Simulation summary

LuSO5H (Pnma, No. 62) / r²SCAN / net moment: 0.0 μB/atom
PdTeS (P3m1, No. 156) / r²SCAN+rVV10 / net moment: 0.0 μB/atom
VNiPt (Imm2) / r²SCAN / net moment: 0.0 μB/atom
CoCsO2 (I-42d, No. 122) / r²SCAN+U+rVV10 / net moment: 0.0 μB/atom
CrB-type CoY / GGA-PBE / net moment: 0.0 μB/atom; vs experiment: CoY (amorphous): saturation moment per atom = 0.3 μB (film, 4.2 K)
FeMn2SbO6 (R3, No. 146) / GGA-PBE / net moment: 0.5 μB/atom; vs experiment: FeMn2SbO6 (ilmenite-type, Fe/Sb disordered, R-3): saturation moment per atom = 0.435 μB (ceramic, 10 K, SQUID magnetometry)
SnCuF7 (I4mm, No. 107) / r²SCAN / net moment: 0.0 μB/atom
Rh2K3Rb6O9 (C2/m, No. 12) / r²SCAN / net moment: 0.0 μB/atom
caesium aluminium sulfate (P-3, No. 147) / r²SCAN / net moment: 0.0 μB/atom
KMnCO3F (P-6c2, No. 188) / r²SCAN / net moment: 0.0 μB/atom
PtPb2I6 (P-1, No. 2) / r²SCAN+rVV10 / net moment: 0.0 μB/atom
PdBa2TeO6 (Fm-3m, No. 225) / GGA-PBE / net moment: 0.0 μB/atom